DFT (PBEsol) predicts that NaAsF<sub>6</sub> (Fm-3m) (remark: doubtful) has a hole mass (harmonic mean over directions) of 5.846 m_e.
MACE-MPA-0 (machine-learned potential) gives Pb<sub>3</sub>Sn<sub>2</sub>S<sub>2</sub>Se<sub>3</sub> (R3m) (biaxially strained by +3% in the (001) plane) an energy relative to the unstrained cell of 4.812 meV/atom and a mean in-plane stress, positive in tension of 1.012 GPa.
DFT (PBE) predicts that HfZrTi2N4 (Cmmm) (+3% biaxial strain in the (001) plane) has a volume of 11 Å³ per atom.
SCAN gives ordered MnS<sub>0.5</sub>Te<sub>0.5</sub> (R-3m) (remark: doubtful) a density of states within about 0.2 eV of the Fermi level of 0.087 states/eV per atom.
PET-OMat-S (machine-learned potential) gives CsCl-type VMn a shear modulus (Hill average) of 115.3 GPa, a Young's modulus (Hill average) of 294.7 GPa, an elastic constant C11 of 441.1 GPa, an elastic constant C12 of 111.8 GPa, an elastic constant C44 of 90.50 GPa and a Poisson's ratio (Hill average) of 0.278.
optB88-vdW gives ordered Ba<sub>0.5</sub>Sr<sub>0.5</sub>TiO<sub>3</sub> (Fm-3m) (sheared by +3.38% between the [001] and [110] axes) an electron effective mass of 0.57 electron masses.
PBE0@PBE gives GeF<sub>2</sub> (Pnma) a calculated smallest direct gap of 6.354 eV.
DFT (PBE) predicts that ordered Sn<sub>0.25</sub>Ge<sub>0.5</sub>Si<sub>0.25</sub>O<sub>2</sub> (Pmmm) (biaxially strained by +0.75% in the (001) plane) has an energy relative to the unstrained cell of 2.040 meV/atom and a mean in-plane stress, positive in tension of 4.600 GPa.
HSEsol gives ordered AlP<sub>0.5</sub>Sb<sub>0.5</sub> (R3m) (under 1 GPa pressure) a calculated band gap of 1.1 eV.
DFT (PBE) gives AlTaO4 (P-1) (P-1 order with 71% unlike pairs) an energy relative to the C2/m order of 9.143 meV/atom.
PBEsol0 predicts that Li<sub>2</sub>HfWO<sub>6</sub> (R3) has a calculated smallest direct gap of 5.084 eV.
PET-MAD-S 1.6 (machine-learned potential) gives ordered Ge<sub>0.125</sub>Si<sub>0.875</sub> (Cm) (under 0.5 GPa pressure) (remark: without LO-TO splitting) a highest zone-center phonon of 507 cm⁻¹.
PET-OMat-S (machine-learned potential) predicts that ordered In<sub>0.875</sub>Ga<sub>0.125</sub>P<sub>0.125</sub>Sb<sub>0.875</sub> (Cm) has a lowest optical phonon at the zone centre (negative if imaginary) of 26.06 cm⁻¹.
DFT (PBE) predicts that GeHf<sub>5</sub>N<sub>8</sub> (Pm) has a shear modulus (Hill average) of 45.08 GPa, a Young's modulus (Hill average) of 120.2 GPa, a Poisson's ratio (Hill average) of 0.334, a longitudinal speed of sound in a polycrystal of 4.698 km/s and a transverse speed of sound in a polycrystal of 2.346 km/s.
DFT (PBEsol) gives ordered Ta<sub>0.5</sub>Nb<sub>1.5</sub>AsBi (Cm) (biaxially strained by -4.5% in the (010) plane) a longest distance from Ta to its first shell of neighbours of 2.840 Å and a strain normal to the (010) plane of 5.019 %.
DFT (PBE) predicts that ZnSiN2 (R3m) has a volume of 11 Å³ per atom.
DFT (PBE) predicts that Mg<sub>2</sub>TlZn (F-43m) has a volume of 22 Å³ per atom.
LAK gives zinc-blende HgS (keeping the CdS lattice) (remark: without LO-TO splitting) a highest zone-center phonon of 150 cm⁻¹. In experiments on HgS (F-43m), the highest zone-centre phonon is 177 cm⁻¹ (film, optical spectra).
DFT (r2SCAN) gives Al<sub>2</sub>MoO<sub>6</sub> (P4<sub>2</sub>/mnm) a lowest optical phonon at the zone centre (negative if imaginary) of 89.86 cm⁻¹.
DFT (LDA) gives ordered Sn<sub>0.5</sub>Ge<sub>0.5</sub> (F-43m) (biaxially strained by -1% in the (110) plane) a density of states within about 0.2 eV of the Fermi level of 0.041 states/eV per atom, an energy relative to the unstrained cell of 1.936 meV/atom and a mean in-plane stress, positive in tension of -1.120 GPa.
PET-MAD-S 1.6+D3(BJ) (machine-learned potential) gives ScTaCl<sub>8</sub> (P2) (sheared by +4.5% between the [010] and [100] axes) an energy relative to the unstrained cell of 1.942 meV/atom and a shear stress of 0.528 GPa.
PET-OMat-S+D3(BJ) (machine-learned potential) predicts that Sc4InGaN6 (C2/m) (-1.5% biaxial strain in the (001) plane) has a volume of 11 Å³ per atom.
hybrid DFT (HSE06) predicts that a sheet of SnI<sub>2</sub> has an ionization energy of 6.2 eV.
HSE06@PBE gives ordered In<sub>0.5</sub>Al<sub>0.5</sub>Sb (Cm) a calculated band gap of 1.1 eV.